DFT results

rorisite (CaFCl) (P4/nmm) | GGA-PBEsol | lowest zone-center optical phonon frequency (negative if imaginary) 140.6 1/cm | average high-frequency dielectric constant 3.150 | mean long-wavelength refractive index 1.775 | optical anisotropy Δn (ne − no) -0.031 [expt.: refractive index 1.668 (rorisite, at 589 nm, in the basal plane)]
MnFe3 (C2/m) | MEAM (force field) | lowest zone-center optical phonon frequency (negative if imaginary) 103.3 1/cm
beta-Si3N4 (P63/m), +2.4% uniaxial strain along [1-100] | GGA-PBE | lowest zone-center optical phonon frequency (negative if imaginary) 177.1 1/cm | average high-frequency dielectric constant 4.297 | mean long-wavelength refractive index 2.073 [expt.: Si3N4 (β, P63/m): refractive index 2.05 (at 589 nm, least principal value, depends strongly on additives or impurities); unstrained Si3N4 (P63/m): electronic permittivity 4]
rhombohedral TiSn3S8 (R-3m, no. 166) | MACE-MPA-0 (machine-learned potential) | lowest zone-center optical phonon frequency (negative if imaginary) 53.30 1/cm
tetragonal Sn3HfTi2O9 (P4mm, no. 99) | SevenNet-0 (machine-learned potential) | lowest zone-center optical phonon frequency (negative if imaginary) -46.27 1/cm
ZrTiS4 (P-3m1) | MACE-MPA-0+D3(BJ) (machine-learned potential) | lowest zone-center optical phonon frequency (negative if imaginary) 26.84 1/cm
rock-salt ScN (Fm-3m), -1% biaxial strain in the (001) plane | PET-OMat-S (machine-learned potential) | lowest zone-center optical phonon frequency (negative if imaginary) 252.5 1/cm
monoclinic Pt4SiGe3 (Pm, no. 6) | MACE-MPA-0 (machine-learned potential) | lowest zone-center optical phonon frequency (negative if imaginary) 27.22 1/cm
orthorhombic IrPt2NiAl4 (Pmm2, no. 25) | SevenNet-l3i5 (machine-learned potential) | lowest zone-center optical phonon frequency (negative if imaginary) -25.17 1/cm
rhombohedral ScAsSe2Te (R3m, no. 160), on the lattice of ScSbSe2Te | PBE+D3(BJ) | lowest zone-center optical phonon frequency (negative if imaginary) 49.06 1/cm
hexagonal Ba6GaN5 (P63/mcm, no. 193) | MACE-MPA-0 (machine-learned potential) | lowest zone-center optical phonon frequency (negative if imaginary) 25.84 1/cm
Nb2CSn MAX phase (P63/mmc, no. 194) | r²SCAN | lowest zone-center optical phonon frequency (negative if imaginary) 75.68 1/cm
trigonal HgZnSe2 (P3m1, no. 156) | PBE+D3 | lowest zone-center optical phonon frequency (negative if imaginary) 20.78 1/cm
hexagonal Hf2N2S (P63/mmc, no. 194), -4.5% biaxial strain in the (0001) plane | revPBE | lowest zone-center optical phonon frequency (negative if imaginary) 50.09 1/cm
hcp silver (P63/mmc, no. 194), +1% uniaxial strain along [0001] | DFT-LDA | lowest zone-center optical phonon frequency (negative if imaginary) 71.05 1/cm
tetragonal platinum(II) sulfide, -1.5% biaxial strain in the (100) plane | rev-vdW-DF2 | lowest zone-center optical phonon frequency (negative if imaginary) 105.6 1/cm
rhombohedral PbZnSeTe (R3m, no. 160) | r²SCAN | lowest zone-center optical phonon frequency (negative if imaginary) 24.43 1/cm
Ba2TiSnSe6 (P4/mmm) | SevenNet-l3i5 (machine-learned potential) | lowest zone-center optical phonon frequency (negative if imaginary) -134.6 1/cm
γ-TiAl (P4/mmm), +1% uniaxial strain along [100] | EAM (force field) | lowest zone-center optical phonon frequency (negative if imaginary) 272.0 1/cm
InGaSSe (P-6m2), -3% uniaxial strain along [0001] | PBE+D3(BJ) | lowest zone-center optical phonon frequency (negative if imaginary) 25.46 1/cm
tetragonal tungsten disilicide (I4/mmm, no. 139), -3.6% biaxial strain in the (001) plane | PET-MAD-S 1.6 (machine-learned potential) | lowest zone-center optical phonon frequency (negative if imaginary) 324.8 1/cm
sulvanite Cu3VS4 (P-43m) | GGA-PBEsol | lowest zone-center optical phonon frequency (negative if imaginary) 93.53 1/cm
SnGe2SiO8 (C2/m) | MACE-MPA-0 (machine-learned potential) | lowest zone-center optical phonon frequency (negative if imaginary) 149.1 1/cm
tetragonal Mg3PdNi8 (P-4m2, no. 115) | EAM (force field) | lowest zone-center optical phonon frequency (negative if imaginary) 97.96 1/cm
rhombohedral Mg4CdO5 (R-3m, no. 166) | MACE-MPA-0 (machine-learned potential) | lowest zone-center optical phonon frequency (negative if imaginary) 90.18 1/cm
LaZrTaO6 (P312) | PET-OMat-S (machine-learned potential) | lowest zone-center optical phonon frequency (negative if imaginary) 72.41 1/cm
tetragonal MgZn2O3 (I-4m2, no. 119), +1.2% biaxial strain in the (001) plane | SevenNet-l3i5 (machine-learned potential) | lowest zone-center optical phonon frequency (negative if imaginary) 120.8 1/cm
hcp zinc (P63/mmc, no. 194) | PET-OMat-S (machine-learned potential) | lowest zone-center optical phonon frequency (negative if imaginary) 65.58 1/cm
tetragonal Sn2ZrTiO6 (P4mm, no. 99) | SevenNet-l3i5 (machine-learned potential) | lowest zone-center optical phonon frequency (negative if imaginary) -99.77 1/cm
tetragonal HfZrSe4 (I-4m2, no. 119), +3% uniaxial strain along [001], other dimensions held | GGA-PBE | lowest zone-center optical phonon frequency (negative if imaginary) -30.30 1/cm
PdPt3 (Pmmm) | EAM (force field) | lowest zone-center optical phonon frequency (negative if imaginary) 74.41 1/cm
RbAgBr2 (P-3m1) | PET-OMat-S (machine-learned potential) | lowest zone-center optical phonon frequency (negative if imaginary) 39.78 1/cm